First-principles data

We ran PBEsol on RbCuTiN2 (P-4m2) and found that its atomic volume is 16.3 Å³/atom. We ran LDA on chalcopyrite silver indium selenide (I4̄2d) (-1% (001) biaxial strain) and found that its atomic volume is 26.5 Å³/atom. When unstrained AgInSe2 (I-42d) is measured, the volume is 27.00 Å³/atom (diffraction). We ran Stillinger-Weber (force field) on Cd₆S₃Se₂Te (Cm) (uniaxial [001] strain of -1%) and found that its atomic volume is 27.0 Å³/atom. When Hf₃CN₂ (P2₁/m) (+1% (001) biaxial strain) is calculated with r2SCAN, the atomic volume is 12.0 Å³/atom.